formula  space group  case  measured  theory  remark  result
TaMoTe4  P-6m2  neutral tellurium antisite on the molybdenum site, 24-atom cell  -  rev-vdW-DF2  doubtful  DOS within ~0.4 eV of EF 0.693 states/eV per atom
wurtzite aluminium antimonide  -  (11-20) facet, 6.5 Å film  AlSb (zincblende, F-43m): electron affinity = 3.65 eV  PBEsol  -  E_vac − E_CBM 4.58 eV
NaBaBi  P-62m  (10-10) facet, 22.3 Å film  -  RPBE  -  computed energy band gap 0.36 eV
europium monosulfide  Fm-3m  -  volume = 26.58 Å³/atom (diffraction)  PBEsol  -  volume 23.3 A^3/atom
ThTe2I2  C2/m  neutral thorium vacancy, 30-atom cell, from the pure elements  -  rVV10  -  formation energy 5.93 eV
Sn3SeTe2  P-3m1  (10-10) facet, 7.6 Å film  -  SevenNet-0 (machine-learned potential)  -  E_surf 0.22 J m⁻²
GeSi3  Amm2  neutral silicon vacancy (next to 1 Ge and 3 Si), under +0.75% of biaxial strain in the (11-20) plane, 32-atom cell  -  PBE  -  computed largest gap near EF 0.415 eV; computed E_gap (HOMO-LUMO) 0.415 eV
rock-salt magnesium monoxide  -  -  volume = 9.34 Å³/atom (296 K, diffraction)  LDA  -  volume 9.2 A^3/atom
NiRu3  Pm-3m  -  -  PBEsol  -  compression modulus 314 GPa
Ti3Co2NiSi3  Amm2  -  -  PBE  -  ΔEf -0.79 eV/atom
trimanganese tetroxide  I41/amd  substitutional zinc on the manganese site (site 1 of 2), 8.33% Zn  -  r2SCAN  not the ground state  computed largest gap near EF 0.546 eV; computed E_gap (HOMO-LUMO) 0.546 eV
W2S3Te  Pmn21  substitutional bromine on the tellurium site, 1 in 4  -  rev-vdW-DF2  -  ΔE_sub 0.29 eV